Hg2Zn2(SO4)3 (C2) by HSE06 → calculated band gap E_g 4.5 eV
CsGaSe3 (P21/c) by HSE06 → calculated band gap E_g 2.7 eV; vs experiment: optical gap 2.17 eV (at an unstated temperature, by diffuse reflectance, on a powder)
Li3BN2 (P42/mnm) by HSE06 → calculated band gap E_g 4.7 eV
CsNa2Cu3As2 (R-3m) by HSE06 → calculated band gap E_g 1.0 eV
Rb2ZnTiO4 (P21) by HSE06 → calculated band gap E_g 5.4 eV
LiHCl2 (R-3m) by vdW-DF-cx → calculated band gap E_g 6.1 eV
Pb2O3 (R3c) by r2SCAN → calculated band gap E_g 0.8 eV
LaAgH3 (Pm-3m) by r2SCAN → calculated band gap E_g 0.0 eV
SrZnO2 (P3121) by HSE06 → calculated band gap E_g 3.9 eV; vs experiment: SrZnO2 (Pnma): band gap 3.95 eV (nanostructure, optical absorption edge)
wurtzite BeO by r2SCAN → calculated band gap E_g 8.6 eV; vs experiment: band gap 10.59 eV (wurtzite)
tetragonal ZrOS (P4/nmm) by G0W0 with spin-orbit coupling → calculated band gap E_g 1.8 eV
Cs6CdC48 (P2/m) by PBEsol → calculated band gap E_g 0.0 eV
CsCo4P3 (P4mm) by PBEsol → calculated band gap E_g 0.0 eV
ZnSb2 (Pna21) by HSE06 → calculated band gap E_g 1.2 eV
Sc2CS (P63/mmc) by r2SCAN → calculated band gap E_g 0.0 eV
LiTl2GaF6 (R-3m) by HSE06 → calculated band gap E_g 6.0 eV
Cs2CaGeF6 (Fm-3m) by HSE06 → calculated band gap E_g 6.1 eV
Rb2PbHgBr6 (Fm-3m) by an optimally tuned hybrid with spin-orbit coupling → calculated band gap E_g 2.2 eV
Te2SeO7 (Pnma) by r²SCAN+D4 → calculated band gap E_g 3.8 eV
Sr2CdCl4F2 (P-4m2) by rev-vdW-DF2 → calculated band gap E_g 3.1 eV
KHg2 (Imma) by r2SCAN → calculated band gap E_g 0.0 eV; vs experiment: band gap 0 eV (a metal, no gap)
TlF (Pbcm) by DD-r²SCANH with spin-orbit coupling → calculated band gap E_g 4.3 eV
RbBF4 (I-42m) by HSE06 → calculated band gap E_g 9.9 eV
BaSn2S5 (Fd-3m) by r²SCAN+rVV10 → calculated band gap E_g 2.3 eV; vs experiment: BaSn2S5 (orthorhombic): band gap 2.35 eV (single crystal, approximate value)
PdTl6O2 (P-31m) by HSE06 → calculated band gap E_g 0.0 eV
LuIrH (P4/mmm) by r²SCAN+rVV10 → calculated band gap E_g 0.0 eV
beta-TeI (C2/m) by r²SCAN+D4 → calculated band gap E_g 1.0 eV; vs experiment: band gap 0.78 eV (β, single crystal, thermal gap from conductivity, electrical conductivity vs temperature)
SrCaTiO4 (I4mm) by DD-r²SCANH with spin-orbit coupling → calculated band gap E_g 4.2 eV
PtZrSe4 (R-3m) by HSE06 → calculated band gap E_g 0.7 eV
BaLa2GeF4 (R-3m) by HSE06 → calculated band gap E_g 0.8 eV
Na2CdSiS4 (I-4) by DD-RSH-CAM with spin-orbit coupling → calculated band gap E_g 4.8 eV
Na2Li4Br3Cl3 (P4mm) by TASK → calculated band gap E_g 8.2 eV